DFT results

According to rev-vdW-DF2, BiSbS3 (Immm) (remark: doubtful: it relaxed to a cell whose proportions differ from the given one's by over 8%) has a mean atomic volume of 24.3 Å^3/atom. In experiments on unstrained Se (P3221), the volume is 27.10 Å³/atom (diffraction). According to PBE+D3(BJ), gray selenium (Se) (+1.6% uniaxial strain along [11-20]) has a mean atomic volume of 24.6 Å^3/atom. According to DFT (PBEsol), hexagonal NbGaC2 (No. 186) has a mean atomic volume of 13.3 Å^3/atom. At the DFT (PBEsol) level, trigonal Sn3Mg3S5Se (No. 156) shows a mean atomic volume of 21.2 Å^3/atom.